Simulation summary

Compound  Space group  Case  Method  Remark  Result  expt.
Ni2PtSi  No. 25  -  PW91  doubtful: the average over energy may be far from the value at the Fermi level itself, and can even change the other way  density of states N(E) averaged over approximately E_F ± 0.4 eV 0.750 states/eV per atom  -
Ni2MnIn  Fm-3m  -  DFT-LDA  -  density of states N(E) averaged over approximately E_F ± 0.4 eV 0.695 states/eV per atom; electron spin polarization in an energy window around E_F -30.61 %; maximum local spin moment 3.325 μB  ordered moment 3.7 μB (for Mn, 15 K, XMCD)
ZrNbTi2Ge4  No. 47  periodic 1/1 multilayer  rSCAN  -  density of states N(E) averaged over approximately E_F ± 0.4 eV 0.489 states/eV per atom  -
TaInS2  No. 187  -  DFT (PBEsol)  -  density of states N(E) averaged over approximately E_F ± 0.4 eV 0.328 states/eV per atom  -
NbWMo2C2Si2  No. 156  periodic 1/1 multilayer  DFT (r2SCAN)  -  density of states N(E) averaged over approximately E_F ± 0.4 eV 0.499 states/eV per atom  -
AgPt  No. 123  periodic 1/1 multilayer  DFT (PBEsol)  doubtful  density of states N(E) averaged over approximately E_F ± 0.4 eV 0.690 states/eV per atom  -
HfZrSSeTe2  No. 156  periodic 1/1 multilayer  DFT (PBE)  -  density of states N(E) averaged over approximately E_F ± 0.4 eV 0.236 states/eV per atom  -
Zr3Nb3Hg2  P321  3 + 3 superlattice  DFT-LDA  -  density of states N(E) averaged over approximately E_F ± 0.4 eV 1.015 states/eV per atom  -
Ti4Ag2LiCu  No. 99  periodic 2/2 multilayer  r2SCAN+D3(BJ)  -  density of states N(E) averaged over approximately E_F ± 0.4 eV 0.526 states/eV per atom  -
Ru4Zn2SnGe  No. 123  periodic 1/1 multilayer  BLYP  -  density of states N(E) averaged over approximately E_F ± 0.4 eV 1.041 states/eV per atom  -
MoTaSe4  No. 187  -  r2SCAN+rVV10  -  density of states N(E) averaged over approximately E_F ± 0.4 eV 0.341 states/eV per atom  -
Pb4C2SiGe  No. 6  periodic 2/2 multilayer  DFT (PBEsol)  -  density of states N(E) averaged over approximately E_F ± 0.4 eV 0.242 states/eV per atom  -
CoPtNi  No. 44  -  LDA (VWN)  doubtful: the average over energy may be far from the value at the Fermi level itself, and can even change the other way  density of states N(E) averaged over approximately E_F ± 0.4 eV 1.197 states/eV per atom  -
AlInMnNi  No. 123  periodic 2/2 multilayer  DFT (PBE)  -  density of states N(E) averaged over approximately E_F ± 0.4 eV 0.557 states/eV per atom; electron spin polarization in an energy window around E_F -5.55 %; maximum local spin moment 2.717 μB  -
CoNiSi2Ge2  No. 99  periodic 1/1 multilayer  AM05  -  density of states N(E) averaged over approximately E_F ± 0.4 eV 0.261 states/eV per atom  -
TaNbGa6  No. 67  periodic 2/2 multilayer  DFT (PBE)  -  density of states N(E) averaged over approximately E_F ± 0.4 eV 0.229 states/eV per atom  -
MnFePtNi  P4mm  -  DFT (PBE)  -  density of states N(E) averaged over approximately E_F ± 0.4 eV 0.913 states/eV per atom; electron spin polarization in an energy window around E_F -24.33 %; maximum local spin moment 3.283 μB  -
FeW  No. 221  periodic 1/1 multilayer  WC  -  density of states N(E) averaged over approximately E_F ± 0.4 eV 0.970 states/eV per atom; electron spin polarization in an energy window around E_F 42.40 %; maximum local spin moment 1.664 μB  -
NbCr2RuC2  No. 99  -  DFT (PBE)  -  density of states N(E) averaged over approximately E_F ± 0.4 eV 0.720 states/eV per atom; electron spin polarization in an energy window around E_F -12.78 %; maximum local spin moment 0.419 μB  -
CuInO2  P3m1  -  DFT (PBE)  -  density of states N(E) averaged over approximately E_F ± 0.4 eV 0.377 states/eV per atom  -
LaSiGe  I-4m2  1 + 1 superlattice  DFT (PBE)  -  density of states N(E) averaged over approximately E_F ± 0.4 eV 0.468 states/eV per atom  -
Ti2Ta2Si3Ge  No. 6  -  rev-vdW-DF2  -  density of states N(E) averaged over approximately E_F ± 0.4 eV 0.621 states/eV per atom  -
PdBrCl  No. 160  periodic 1/1 multilayer  LDA (VWN)  doubtful  density of states N(E) averaged over approximately E_F ± 0.4 eV 1.403 states/eV per atom  -
TiSnS2Te2  No. 156  -  rev-vdW-DF2  -  density of states N(E) averaged over approximately E_F ± 0.4 eV 0.473 states/eV per atom  -